PBEsol gives AlB2-type MgB₂ [P6/mmm, no. 191] (-2.4% isotropic strain within the (112̄0) plane) a strain component in the direction normal to (112̄0) of 0.476 %.
PET-OMAD-S+D3(BJ) (machine-learned potential) gives antiperovskite Sr₃NSb [Pm3̄m, no. 221] (+2.4% isotropic strain within the (111) plane) a V/N of 26.8 Å³ per atom.
PBEsol predicts that antiperovskite Sc₃InB has an incompressibility of 82 GPa.
PET-OMAD-S (machine-learned potential) predicts that Al1 B8 Hf3 [P6/mmm, no. 191] has a single-crystal elastic constant C44 of 169.6 GPa, a highest phonon frequency at q = 0 for the cell used in the calculation of 851.9 cm^-1, a ΔE_mix vs. P6/mmm HfB₂ and P6/mmm AlB₂ of 25.13 meV atom⁻¹, a ν_VRH of 0.190, a speed of sound (longitudinal, polycrystalline) of 7.009 km s⁻¹ and a polycrystalline transverse sound velocity of 4.338 km s⁻¹.
PBEsol predicts that LaAg3B2 [P6/mmm] has a V/N of 15.5 Å³ per atom.
PBEsol gives Ca2 O1 Se1 [P4/mmm, no. 123] a density ρ of 3.591 g/cm³, a mean nearest-neighbor separation of 2.724 Å, an average distance between O and its 6 nearest neighbours of 2.726 Å and an average distance between Se and its 6 nearest neighbours of 2.726 Å.
PET-OMat-S (machine-learned potential) gives C3 Ta1 Ti1 W1 [I4mm, no. 107] (remark: without LO-TO splitting) a maximum zone-center phonon frequency (no LO-TO splitting) of 694 cm^-1.
PBEsol predicts that Ba2 Cu1 I1 O2 [R3̄m, no. 166] has an electron band mass of 0.85 m_0.
rSCAN predicts that 3C-SiC [F4̄3m, no. 216] (remark: doubtful: it includes the strain energy of another functional's geometry) has an energy relative to wurtzite of -3.72 meV atom⁻¹.
PET-OMAD-S (machine-learned potential) gives C4 Si3 Ti1 [P3m1, no. 156] a ΔHf of -0.16 eV atom⁻¹.
PBEsol gives CsK3Cl4 [Pm-3m] a density ρ of 2.397 g/cm³, a mean nearest-neighbor separation of 3.238 Å, a cell parameter a of 6.476 Å, an average distance between K and its 6 nearest neighbours of 3.238 Å and an average distance between Cs and its 6 nearest neighbours of 3.238 Å.
PBEsol predicts that As1 Li3 [P6₃/mmc, no. 194] has an incompressibility of 37 GPa.
PBEsol gives Mg1 O2 Zn1 [R3m, no. 160] (-0.75% isotropic strain within the (0001) plane) a V/N of 11.7 Å³ per atom.
rSCAN predicts that Cd1 Te2 Zn1 [P3m1, no. 156] has a V/N of 31.6 Å³ per atom.
PET-OMAD-S (machine-learned potential) gives hexagonal La₂O₃ (2 GPa) (remark: doubtful: it relaxed to a cell whose proportions differ from the given one's by over 8%) a modulus of rigidity (Hill average) of 63.84 GPa, an E_Hill of 160.2 GPa, a single-crystal elastic constant C11 of 358.5 GPa, a single-crystal elastic constant C12 of 59.44 GPa, a single-crystal elastic constant C13 of 54.83 GPa and a single-crystal elastic constant C33 of 99.26 GPa.
PBE predicts that As1 C1 Hf1 Zr1 [P4/mmm, no. 123] has a calculated VBM–CBM gap of 0.00 eV.
LDA gives La1 P1 [P6₃/mmc, no. 194] a density of states N(E) averaged over approximately EF ± 0.2 eV of 0.151 states/eV per atom and a mean Fermi velocity ⟨vF⟩ of 3.451 10⁵ m/s.
r2SCAN gives antifluorite Rb₂Se [Fm3̄m, no. 225] a V/N of 43.5 Å³ per atom. Measurements on Rb2Se (Fm-3m) find a volume of 42.97 Å³/atom (diffraction).
PBEsol gives rock-salt SrS [Fm3̄m, no. 225] (+4.5% isotropic strain within the (111) plane) a V/N of 27.9 Å³ per atom. Experiment gives unstrained SrS (Fm-3m) a volume of 27.27 Å³/atom (diffraction).
PBE gives hexagonal MoP a density of states N(E) averaged over approximately EF ± 0.2 eV of 0.415 states/eV per atom and a mean Fermi velocity ⟨vF⟩ of 5.903 10⁵ m/s.
PBEsol predicts that rhombohedral KNbO₃ [R3m, no. 160] has a lowest optical-branch frequency at the BZ center (negative for an imaginary mode) of 179.3 cm^-1, a lattice thermal conductivity at 300 K, averaged over x, y and z of 8.184 W/(m K), an in-plane (⊥ c) lattice thermal conductivity at 300 K of 8.270 W/(m K), a κL along the c axis at 300 K of 8.013 W/(m K) and a direction-averaged lattice contribution to the thermal conductivity at 300 K with every element isotopically pure of 8.231 W/(m K). In the lab, KNbO3 (orthorhombic, Amm2) shows a thermal conductivity of 4 W/(m K).
PBEsol gives C3 Ta1 Zr2 [P3̄m1, no. 164] a ρ(300 K) of 19.1 μΩ·cm.
MACE-MPA-0 (machine-learned potential) gives D022 VAl₃ a V/N of 14.2 Å³ per atom.
r2SCAN predicts that C1 Ti1 Zr1 [R3m, no. 160] has a ρ(300 K) of 29.0 μΩ·cm.